In experiments on YMnO3 (P63cm), the ordered moment is 2.9 μB (hexagonal, for Mn, 30 K, neutron powder diffraction). YMnO3 (P63cm) (on the r2SCAN+U structure) was studied in PBEsol with its own U and V, where its spin moment per Mn atom equals 3.33 μB.
When MnGa4 (Im-3m) is measured, the ordered moment is 0.8 μB (for Mn, at 1.5 K, by neutron powder diffraction, on a polycrystal). MnGa4 (#229) was studied in vdW-DF-cx, where its spin moment per Mn atom equals 1.07 μB.